First-principles data

VTaC<sub>2</sub> in P4/mmm
functional: PW91
elastic tensor component C<sub>13</sub>: 120.4 GPa
elastic tensor component C<sub>33</sub>: 698.8 GPa
elastic tensor component C<sub>44</sub>: 183.1 GPa

ordered Sn<sub>0.5</sub>Ge<sub>0.5</sub>Se, 2D form, ε = +2% along the shortest lattice translation, zero transverse strain
functional: GGA-PBE
strain energy per atom: 2.083 meV per atom
uniaxial stress as force per unit width (positive for tension): 0.784 N/m

ordered Mg<sub>0.2</sub>Cd<sub>0.8</sub>O in I-4m2
functional: GGA-PBE
remark: doubtful: it includes the strain energy of another functional's geometry
E<sub>f</sub>: -1.22 eV/atom

HfSi<sub>3</sub>O<sub>8</sub> in Cmmm
functional: RPBE
theoretical band gap: 3.24 eV

B<sub>3</sub>Al<sub>3</sub>N<sub>5</sub>P in P3m1
functional: PET-OMat-S (machine-learned potential)
minimum optical phonon frequency ω<sub>min</sub> at the Γ point (imaginary modes negative): 89.51 cm-1

LaHF in F-43m, pressurized to 12 GPa
functional: GGA-PBE
D(E) averaged from about 0.2 eV below to about 0.2 eV above E<sub>F</sub>: 0.410 states/eV per atom
average Fermi velocity: 4.463 10⁵ m/s

Ti<sub>4</sub>Mo<sub>2</sub>CN in P-3m1
functional: SevenNet-0 (machine-learned potential)
remark: doubtful: it relaxed to a cell whose proportions differ from the given one's by over 8%
E<sub>f</sub>: -0.79 eV/atom

Cu<sub>2</sub>PbPAs in P4mm
functional: PET-OMat-S (machine-learned potential)
remark: without LO-TO splitting
top zone-centre optical mode: 237 cm-1

Rb<sub>4</sub>SnS<sub>4</sub> in P-43m, at the lattice parameters of Cs<sub>4</sub>SnS<sub>4</sub>
functional: GGA-PBE
average nearest-neighbour interatomic distance: 2.880 Å
average of the 7 shortest interatomic distances from the Rb site: 3.617 Å

sodium lanthanum titanate (NaLaTi<sub>2</sub>O<sub>6</sub>) in P4/mmm, shear strain of +3.38% between the [110] and [001] directions
functional: GGA-PBEsol
strain energy per atom: 3.498 meV per atom
shear stress: 2.874 GPa

A15 Mo<sub>3</sub>Ga in Pm-3n
functional: PET-OMat-S (machine-learned potential)
volume: 15.2 Å³ per atom
observed: volume 15.06 Å³/atom (40 K, diffraction)

cubic SrVO<sub>3</sub>, under biaxial strain of -0.5% in the (111) plane
functional: PW91
net spin moment: 0.00 μ_B/atom

Hf<sub>4</sub>CrN<sub>5</sub> in I4/m
functional: LDA
net spin moment: 0.22 μ_B/atom

MoCo in R-3m, under biaxial strain of +1.5% in the (0001) plane
functional: GGA-PBEsol
net spin moment: 0.00 μ_B/atom

ordered Sn<sub>0.4</sub>Si<sub>0.6</sub>C in Cm, -1.2% strain applied along the [010] axis
functional: MACE-MPA-0 (machine-learned potential)
strain energy per atom: 1.601 meV per atom
uniaxial normal stress (compression negative): -3.407 GPa

Ba2TiSnO6 in P4/mmm, -3% biaxial strain in the (001) plane
functional: GGA-PBE
average in-plane normal stress (+ tensile, − compressive): -10.32 GPa

ordered ScGe<sub>0.5</sub>Si<sub>0.5</sub> in Amm2, under biaxial strain of +0.5% in the (001) plane
functional: GGA-PBEsol
unit cell dimension a: 3.705 Å
cell length b: 3.984 Å
lattice constant c: 9.898 Å
ρ: 4.333 g/cm³
average nearest-neighbour interatomic distance: 2.626 Å
minimum distance from Sc to its nearest neighbors: 2.727 Å

ordered LiIn<sub>0.5</sub>Ga<sub>0.5</sub>O<sub>2</sub> in P-6m2
functional: AM05
conduction-band effective mass: 0.32 mₑ

AlGaZnO4 in R3m, +3% uniaxial strain along [11-20]
functional: PBE+D3(BJ)
conduction-band effective mass: 0.25 mₑ

Mn<sub>3</sub>CoNi<sub>4</sub> in Cmmm
functional: MACE-MPA-0 (machine-learned potential)
remark: doubtful: it relaxed to a cell whose proportions differ from the given one's by over 8%
isotropic shear modulus μ (Hill approximation): 83.52 GPa
E<sub>VRH</sub>: 207.2 GPa

Ni2Cl3Br in C2/m, +1% biaxial strain in the (001) plane
functional: LDA
remark: doubtful
conduction-band effective mass: 1.12 mₑ

Al4Ga4Fe4Ho in I4/mmm
functional: GGA-PBE
volume: 14.6 Å³ per atom

WN in Fm-3m
functional: r²SCAN
remark: doubtful: it includes the strain energy of another functional's geometry
ΔE relative to the WC-type structure: 455.7 meV per atom

K2TaNbO6 in P4/mmm, +3.6% shear strain between [001] and [100]
functional: LDA
remark: doubtful
conduction-band effective mass: 0.39 mₑ

Sr<sub>2</sub>TiSnO<sub>6</sub> in P4/mmm
functional: rigid-ion Morse (force field)
volume: 12.8 Å³ per atom

ZrSn<sub>3</sub>S<sub>8</sub> in R-3m, +0.8% strain applied along the [0001] axis
functional: HSE03
theoretical minimum direct band gap: 1.367 eV

Ca2AgSn in Amm2
functional: PET-OMAD-S (machine-learned potential)
remark: without LO-TO splitting
top zone-centre optical mode: 197 cm-1

Ge<sub>2</sub>OF<sub>5</sub> in C2/m
functional: LDA
E<sub>f</sub>: -2.42 eV/atom

hexagonal diamond silicon in P6<sub>3</sub>/mmc, under biaxial strain of -1% in the (10-10) plane
functional: PET-OMAD-S (machine-learned potential)
strain energy per atom: 2.260 meV per atom
average in-plane normal stress (+ tensile, − compressive): -1.825 GPa

Sr<sub>2</sub>ScVO<sub>5</sub> in Ima2
functional: r²SCAN
net spin moment: 0.22 μ_B/atom

ordered CdS<sub>0.25</sub>Se<sub>0.5</sub>Te<sub>0.25</sub> in P3m1, under biaxial strain of -1% in the (0001) plane
functional: PET-OMAD-S (machine-learned potential)
minimum optical phonon frequency ω<sub>min</sub> at the Γ point (imaginary modes negative): 18.88 cm-1

boron nitride (BN), 2D form, uniaxial strain ε<sub>xx</sub> = -2.4%, x ∥ shortest lattice vector
functional: r²SCAN
remark: without LO-TO splitting
top zone-centre optical mode: 1440 cm-1